{"compound": "ZnAgAuPt", "space_group": "P4mm, tetragonal", "method": "PET-MAD-S 1.6 (machine-learned potential)", "average volume per atom [A^3/atom]": 16.0}
{"compound": "In6NP4As", "space_group": "P3m1, trigonal", "method": "r²SCAN+D4", "average volume per atom [A^3/atom]": 24.2}
{"compound": "Zn2GeSiN4", "space_group": "I-42m, tetragonal", "system": "under uniaxial strain of -1% in the [001] direction", "method": "optB86b-vdW", "average volume per atom [A^3/atom]": 10.8}
{"compound": "Cu2MgSiSeTe3", "space_group": "Cm, monoclinic", "system": "(001) plane strained biaxially by +2.25%", "method": "PET-MAD-S 1.6 (machine-learned potential)", "average volume per atom [A^3/atom]": 26.6}
{"compound": "BeCuAgGeSe4", "space_group": "I-4", "method": "r²SCAN+rVV10", "average volume per atom [A^3/atom]": 21.4}
{"compound": "ZnCd2Mg2Te5", "space_group": "I-4m2, tetragonal", "method": "DFT (LDA)", "average volume per atom [A^3/atom]": 31.5}
{"compound": "Co4NiTa", "space_group": "F-43m, cubic", "method": "hybrid DFT (HSE06)", "average volume per atom [A^3/atom]": 12.3}
{"compound": "zinc-blende MgSe", "space_group": "F-43m", "method": "PET-OMAD-S (machine-learned potential)", "average volume per atom [A^3/atom]": 26.2}
{"compound": "KCsSe6At2", "space_group": "R3, rhombohedral", "method": "DFT (r2SCAN)", "average volume per atom [A^3/atom]": 48.7}
{"compound": "W3NbPt4", "space_group": "I4/mmm, tetragonal", "method": "DFT (r2SCAN)", "average volume per atom [A^3/atom]": 15.5}
{"compound": "Cd3PBrI2", "space_group": "Pm, monoclinic", "method": "DFT (r2SCAN)", "average volume per atom [A^3/atom]": 35.5}
{"compound": "Ge2C", "space_group": "I-4m2, tetragonal", "method": "GFN1-xTB (tight binding)", "average volume per atom [A^3/atom]": 16.1}
{"compound": "Mg2ScAl", "space_group": "P4/mmm", "method": "r²SCAN+SOC", "average volume per atom [A^3/atom]": 20.5}
{"compound": "FrPdO2", "space_group": "Cmcm", "method": "PET-MAD-S 1.6 (machine-learned potential)", "average volume per atom [A^3/atom]": 24.8}
{"compound": "PtMn2W", "space_group": "P4/mmm, tetragonal", "method": "DFT (LDA)", "average volume per atom [A^3/atom]": 12.6}
{"compound": "Pd3Mg2Sb", "space_group": "P-3m1, trigonal", "system": "(0001) plane strained biaxially by -1.2%", "method": "DFT (r2SCAN)", "average volume per atom [A^3/atom]": 16.3}
{"compound": "PdSrH6", "space_group": "R-3m, rhombohedral", "system": "under uniaxial strain of -0.75% in the [0001] direction", "method": "DFT (r2SCAN)", "average volume per atom [A^3/atom]": 10.3}
{"compound": "Al6GaSb4As3", "space_group": "R3m, rhombohedral", "method": "DFT-PBEsol", "average volume per atom [A^3/atom]": 26.3}
{"compound": "Sn3Zn7", "space_group": "C2/m, monoclinic", "method": "DFT (r2SCAN)", "remark": "doubtful: it relaxed to a cell whose proportions differ from the given one's by over 8%", "average volume per atom [A^3/atom]": 19.4}
{"compound": "Pb2Ru", "space_group": "I4/mcm, tetragonal", "system": "P = 6 GPa", "method": "DFT (r2SCAN)", "average volume per atom [A^3/atom]": 20.7}
{"compound": "AgAl2AsSe2", "space_group": "I-4m2", "method": "PET-OMAD-S (machine-learned potential)", "average volume per atom [A^3/atom]": 23.7}
{"compound": "SnMg4SiO8", "space_group": "P3m1, trigonal", "method": "PET-OMAD-S+D3(BJ) (machine-learned potential)", "average volume per atom [A^3/atom]": 11.0}
{"compound": "AuMoSe4", "space_group": "P2/m, monoclinic", "method": "SevenNet-0 (machine-learned potential)", "average volume per atom [A^3/atom]": 23.9}
{"compound": "Cd3PbS2Te2", "space_group": "P3m1, trigonal", "method": "MACE-MPA-0 (machine-learned potential)", "average volume per atom [A^3/atom]": 33.5}
{"compound": "BiTl2Ag3O6", "space_group": "C2/m, monoclinic", "method": "r²SCAN+D4", "average volume per atom [A^3/atom]": 16.8}
{"compound": "ordered In0.4Al0.6As", "space_group": "I-4m2, tetragonal", "system": "P = 4 GPa", "method": "r²SCAN+SOC", "average volume per atom [A^3/atom]": 23.7}
{"compound": "Zn2CdSSe2", "space_group": "Cm, monoclinic", "method": "DFT (LDA)", "average volume per atom [A^3/atom]": 22.4}
{"compound": "Ga2Br4ICl", "space_group": "Cm, monoclinic", "method": "r²SCAN+rVV10", "average volume per atom [A^3/atom]": 28.2}
{"compound": "Cu2ZnHfS4", "space_group": "I-42m", "method": "r²SCAN50", "average volume per atom [A^3/atom]": 20.3}
{"compound": "AgGaGeS4", "space_group": "I-4", "method": "PET-OMAD-S (machine-learned potential)", "average volume per atom [A^3/atom]": 21.9}
{"compound": "Cd4K2Cs2AsP3", "space_group": "Cm, monoclinic", "method": "DFT (r2SCAN)", "average volume per atom [A^3/atom]": 30.8}
{"compound": "C49 TiSi2", "space_group": "Cmcm", "method": "AM05", "average volume per atom [A^3/atom]": 13.8, "expt.": "TiSi2 (Fddd): volume = 14.14 Å³/atom (diffraction)"}